Benchmark for CsSnBr3 (P4/mbm)

### Lattice constant a
| source | value | notes |
|---|---|---|
| DFT-r2SCAN | 8.157 Å | calculated |
| DFT-HSE06 | 8.208 Å | calculated |
| lab | 8.179 Å | 270 K, synchrotron X-ray powder diffraction |

### Lattice constant c
| source | value | notes |
|---|---|---|
| DFT-HSE06 | 5.901 Å | calculated |
| DFT-r2SCAN | 5.904 Å | calculated |
| lab | 5.819 Å | 270 K, synchrotron X-ray powder diffraction |